crystal  space group  system  lab value  theory  remark  result
trigonal GaWTe$_3$  P3  -  -  r2SCAN+D4  -  crystal density 7.33 g cm⁻³; decomposition energy (negative if stable) 39 meV atom⁻¹
cubic RaCaTi$_2$O$_6$  Pm$\bar{3}$m  (110) surface plane  -  r2SCAN+rVV10  -  E$_{surf}$ 1.38 J/m^2
LuAlSeS2  R3m  -  -  HSE06 hybrid DFT  -  calculated band-gap energy 3.03 eV
monoclinic Rh$_2$In$_2$Sn  P2$_1$/m  (001) surface plane  -  PET-MAD  -  E$_{ads}$(CH$_4$, molecular) (MLIP energies and geometries) -0.11 eV
monoclinic LiNi$_8$Ga$_3$O$_{16}$  C2  -  -  r2SCAN meta-GGA  -  ΔH$_f$ -1.43 eV atom⁻¹
monoclinic Ge$_5$Si$_{67}$As$_6$  Cm  -  -  HSE06 hybrid DFT  -  ΔH$_f$ 0.02 eV atom⁻¹
tetragonal BaScTi$_5$O$_3$N$_5$  I4/mmm  -  -  r2SCAN meta-GGA  -  calculated band-gap energy 0.00 eV
trigonal Lu$_{27}$In$_7$ZrN$_{35}$  P3  (10$\bar{1}$2) surface plane  -  r2SCAN meta-GGA  -  E$_{surf}$ 1.76 J/m^2
W2NiP4  R-3m  -  -  r2SCAN meta-GGA  -  volume per atom 14.8 Å3/atom
monoclinic Fe$_2$SbTe$_3$  P2$_1$  -  -  r2SCAN meta-GGA  -  modulus of elasticity in shear 35 GPa; Young modulus 78 GPa
trigonal TaMo$_5$HTe$_8$  P3$_1$  (10$\bar{1}$1) surface plane, slab: large  -  RPBE  -  E$_{ad}$ of C using RPBE 3.12 eV; E$_{ad}$ of O using RPBE -0.63 eV; RPBE adsorption energy of C relative to that of O 3.75 eV
CuMg14AlO16  Pmmm  -  -  the study of doping limits (r2SCAN, against HSE06's band edges)  -  n-type Fermi-level pinning position below the conduction band edge 3.66 eV; E$_F$ − E$_V$ at the p-type doping limit 0.24 eV; lower of the two doping limits, each measured into the gap from its band edge 0.24 eV
CsSrRu4As4  Cmmm  -  -  r2SCAN meta-GGA  -  volume per atom 21.9 Å3/atom
tetragonal ReAlSi  P4/nmm  -  -  vdW-DF-cx  -  crystal density 9.84 g cm⁻³; decomposition energy (negative if stable) -113 meV atom⁻¹
TiRu2OsAl2  Cmmm  -  -  r2SCAN meta-GGA  -  volume per atom 13.7 Å3/atom
Na2ZnNiO4  P2/c  -  -  r2SCAN meta-GGA  -  crystal density 4.85 g cm⁻³; decomposition energy (negative if stable) -21 meV atom⁻¹; cohesive energy of the solid 3.92 eV atom⁻¹
monoclinic strontium monoaluminate (SrAl$_2$O$_4$)  C2  -  SrAl2O4 (P21): optical gap = 6.5 eV (onset of fundamental absorption in VUV spectra)  HSE06 hybrid DFT  -  calculated band-gap energy 5.90 eV
rhombohedral BaPd$_7$ClF$_{15}$  R3  -  -  harmonic phonons (r2SCAN, with PBEsol+U's Born charges)  -  r2SCAN frequency of the lowest optical mode at Γ (negative values denote imaginary frequencies) 53 cm⁻¹; max. phonon frequency at q = 0 (r2SCAN, without NAC) 450 cm⁻¹; r2SCAN minimum phonon frequency ω$_{min}$ over cell-doubling modes (< 0 if imaginary) 37 cm⁻¹; r2SCAN most negative phonon frequency (0 if no imaginary modes) 0 cm⁻¹; highest r2SCAN phonon frequency 486 cm⁻¹; centre of gravity of the r²SCAN vibrational density of states 223 cm⁻¹
rhombohedral CuTaO$_3$  R$\bar{3}$c  -  -  r2SCAN meta-GGA  -  modulus of elasticity in shear 74 GPa; Young modulus 201 GPa
hexagonal TiTa$_4$N$_5$  P$\bar{6}$2m  -  -  r2SCAN meta-GGA  -  modulus of elasticity in shear 191 GPa; Young modulus 477 GPa
monoclinic LiBiO$_2$(OH)$_2$  C2/c  -  -  r2SCAN+D4  -  modulus of elasticity in shear 24 GPa; Young modulus 63 GPa
trigonal Sr$_2$(SO$_4$)$_2$·H$_2$O  P3$_1$21  -  -  r2SCAN meta-GGA  -  calculated band-gap energy 6.34 eV
monoclinic Ba$_3$GeI$_2$  C2/m  -  -  r2SCAN meta-GGA  -  modulus of elasticity in shear 12 GPa; Young modulus 29 GPa
α-diiron trioxide  R$\bar{3}$c  (01$\bar{1}$2) surface plane  Fe2O3 (hematite (alpha, corundum type), R-3c): ionisation energy = 6.6 eV (film, photoelectron spectroscopy)  r2SCAN+U+rVV10  -  IP 6.10 eV
CaLaCu4  P6/mmm  -  -  r2SCAN meta-GGA  -  crystal density 5.97 g cm⁻³; decomposition energy (negative if stable) 27 meV atom⁻¹; cohesive energy of the solid 3.72 eV atom⁻¹; N(E$_F$) 0.60 per eV per atom
trigonal HfW$_7$N$_{12}$  P$\bar{3}$1m  H in an interstitial position  -  r2SCAN meta-GGA  -  binding energy of a single interstitial H atom 0.94 eV; effective volume of one added hydrogen atom -0.1 Å³; ΔM$_{tot}$ of the cell on adding one H atom 0.00 Bohr magnetons
monoclinic zinc hexathiohypodiphosphate (Zn$_2$P$_2$S$_6$)  C2/m  Cl on the S site  -  the study of a defect in HSE06 (with r2SCAN+rVV10's lattice and size correction)  -  impurity donor depth below the bottom of the conduction band with the HSE06 hybrid functional 1.50 eV; E$_A$ − E$_{VBM}$ of the defect (HSE06) 1.70 eV; deepest defect level from the nearest band edge (HSE06) 1.50 eV
orthorhombic nickel(II) selenate (NiSeO$_4$)  Cmcm  (112) surface plane  -  r2SCAN+U+rVV10  -  semi-local DFT ionization potential (IP) 8.42 eV; depth of the conduction band minimum below the vacuum level in semilocal DFT 5.20 eV
trigonal Cs$_3$BiV$_2$O$_8$  P$\bar{3}$m1  (0001) surface plane  -  r2SCAN meta-GGA  -  E$_{surf}$ 0.28 J/m^2
alpha-GaO(OH)  Pnma  -  volume = 8.19 Å³/atom (diffraction)  vdW-DF3-opt2  -  volume per atom 8.3 Å3/atom
monoclinic ZnGaGeN$_3$  Cc  (100) surface plane  -  r2SCAN+rVV10  may be polar  E$_{surf}$ 2.31 J/m^2
Ti3GeSi2  Cmcm  (113) surface, slab: large  -  the study of adsorption in BEEF-vdW (on RPBE's structures)  -  standard deviation of the hydrogen adsorption energy over the BEEF-vdW ensemble 0.07 eV; standard deviation of the nitrogen adsorption energy over the BEEF-vdW ensemble 0.28 eV; Bayesian error estimate (BEEF-vdW) for the difference in hydrogen and nitrogen adsorption energies 0.25 eV